Simulation summary

With r²SCAN, we obtain for the (001) surface of Sc3As2Se (Immm) (11.5 Å film) a calculated band gap of 0.00 eV. With HSE06, we obtain for the (100) surface of tetragonal silver copper thallium chloride AgCuTl₂Cl₆ (I4/mmm, tetragonal) (6.9 Å film) a calculated band gap of 0.99 eV. Calculations on monoclinic CuAlSSe (Cc, monoclinic) with PBEsol yield a calculated band gap of 1.32 eV. With GW (G0W0 from PBEsol), we obtain for a two-dimensional (2D) nanosheet of gallium chloride (GaCl₃) a calculated band gap of 7.24 eV. With HSE06+D3, we obtain for a two-dimensional (2D) nanosheet of tetragonal H₄NI (2 layers) a calculated band gap of 5.03 eV. Calculations on a film, in (010) orientation, of hafnium copper germanide Hf₂CuGe (about 8 Å thick (on the ordered crystal's own axes)) with r²SCAN yield a calculated band gap of 0.00 eV. Calculations on the (100) surface of tetragonal TaPtNiCu intermetallic (I-4m2, tetragonal) (3.8 Å film) with GAM yield a calculated band gap of 0.00 eV. With HSE03, we obtain for the (11-20) surface of VSnO2 (R-3m) (7.6 Å film) a calculated band gap of 0.00 eV. With GW (G0W0 from r2SCAN), we obtain for the (100) surface of tetragonal strontium calcium germanide SrCaGe (P4/nmm, tetragonal) (12.2 Å film) a calculated band gap of 0.61 eV. Calculations on the (001) surface of scheelite-type LiBiF₄ (11.2 Å film) with HSE06 yield a calculated band gap of 5.95 eV. With LDA, we obtain for the (11-20) surface of LiGeBiTe3 (P3m1) (8.5 Å film) a calculated band gap of 0.81 eV. In experiments on ZnSiP2 (I-42d), the band gap is 2.1 eV (chalcopyrite, earlier experiments on single crystals). With evGW@r2SCAN, we obtain for chalcopyrite ZnSiP2 (I-42d) a calculated band gap of 2.09 eV. Calculations on orthorhombic PdMnNi₃ intermetallic (Imm2, orthorhombic) with r²SCAN yield a calculated band gap of 0.00 eV. With BEEF-vdW, we obtain for the (100) surface of tetragonal Lu₂Cu₂In intermetallic (P4/mbm, tetragonal) (7.2 Å film) a calculated band gap of 0.00 eV. Calculations on orthorhombic Ta₃VPt₈Ni₄ intermetallic (I222, orthorhombic) with HSE06 yield a calculated band gap of 0.00 eV. With r²SCAN, we obtain for monoclinic Hg₂Ge₂P₃As (C2, monoclinic) (remark: doubtful: the gap is so narrow that the bands may be crossed or inverted) a calculated band gap of 0.11 eV.